## orthorhombic As (space group Cmce, #64)
rSCAN results
near-Fermi-level density of states (DOS, window half-width ≈ 0.2 eV): 0.053 states/eV per atom

## monoclinic ordered Sn0.5Ge0.5F2 (space group P2_1, #4)
LDA results
remark: doubtful: it relaxed to a cell whose proportions differ from the given one's by over 8%
cell volume per atom: 14 Å3/atom

## tetragonal PtCuAl4 (space group I422, #97), (100) slab, 9.2 Å film
SevenNet-0 (machine-learned potential) results
E_surf: 1.0 J m⁻²

## rutile SnO2 (space group P4_2/mnm, #136), neutral missing Sn atom, 24-atom cell
PBEsol results
cell spin magnetic moment: 3.992 Bohr magnetons
largest atomic spin magnetic moment: 0.563 Bohr magnetons

## rhombohedral ordered In0.5Ga0.5Se (space group R3m, #160), 2D slab, 2 layers
TPSS results
remark: doubtful
electron affinity: 4.6 eV

## tetragonal MgTaNbO6 (space group P4_2nm, #102), neutral Ta antisite on the Nb site, 36-atom cell, from the pure elements
r²SCAN results
formation energy: -0.7 eV

## KNaLi2Te2 (space group Pmma), (110) surface, 7.0 Å film
HSE06 results
electron affinity: 2.4 eV

## tetragonal CoNi3Si8 (space group P4/mmm, #123), Fe at the Ni position (site 2 of 2), 1 in 12
r2SCAN+rVV10 results
remark: doubtful: it includes the strain energy of another functional's geometry
energy of substitution: -0.1 eV

## orthorhombic BN (space group Fmm2, #42), 2D slab, 4 layers
HSE06@PBE results
computed smallest direct gap: 5.396 eV
measured: BN (hexagonal layered, P63/mmc): smallest direct gap 6.36 eV (film, 300 K, photocurrent excitation spectroscopy)

## trigonal ordered CdS0.5Se0.5 (space group P3m1, #156), (11-20) slab, 6.4 Å film
PBE results
electron affinity: 4.1 eV

## orthorhombic Mg2ZnO3 (space group Immm, #71), (001) slab, 4.5 Å film
r²SCAN results
remark: doubtful: it includes the strain energy of another functional's geometry
E_surf: 2.5 J m⁻²

## orthorhombic ordered In0.5Ga0.5N (space group Pmc2_1, #26), (010) slab, 11.7 Å film
PBE results
ionization potential (IP): 5.1 eV

## AlGaTe2, sheet
PBEsol results
ionization potential (IP): 5.0 eV

## rhombohedral AuCrS2 (space group R-3m, #166), neutral missing Cr atom, 32-atom cell, from the pure elements
PBEsol results
formation energy: 3.2 eV

## Ge3SSeTe (space group P3m1)
rev-vdW-DF2 results
a-axis lattice constant: 3.999 Å
unit-cell parameter c: 10.22 Å
ρ_calc: 5.354 g/cc
mean distance to the closest neighbouring atom: 2.699 Å
avg. interlayer spacing: 10.22 Å

## trigonal ordered MoSe0.25Te1.75 (space group P3m1, #156), Sb at the Te position (site 3 of 7), 1 in 21
r2SCAN+rVV10 results
energy of substitution: 1.2 eV

## cubic Yb4SO3 (space group Pm-3m, #221)
PBE results
a-axis lattice constant: 5.050 Å
mean interatomic distance between sulfur and its 6 nearest neighbouring atoms: 2.525 Å

## Ni2Cl3Br (space group C2/m)
PBE results
remark: doubtful: it includes the strain energy of another functional's geometry
enthalpy of formation: -0.7 eV per atom

## trigonal MoP (space group P3m1, #156), under -0.8% of biaxial strain in the (0001) plane
PBEsol results
near-Fermi-level density of states (DOS, window half-width ≈ 0.4 eV): 0.385 states/eV per atom

## cubic ordered Ta0.75Nb0.25 (space group Fm-3m, #225)
PBE results
cell volume per atom: 18 Å3/atom

## Li2MnO2F (space group Cc), (010) surface, 8.7 Å film
PBEsol results
net spin moment: 0.7 μ_B/atom

## orthorhombic Ti3CN2 (space group Immm, #71), (001) slab, 13.5 Å film
PBE results
near-Fermi-level density of states (DOS, window half-width ≈ 0.2 eV): 0.382 states/eV per atom

## trigonal CaMn2P2 (space group P-3m1, #164), (11-20) slab, 3.7 Å film
r²SCAN results
work function Φ: 3.4 eV

## tetragonal HfO2, (100) slab, 3.6 Å film
r²SCAN results
remark: doubtful: it includes the strain energy of another functional's geometry
E_surf: 1.1 J m⁻²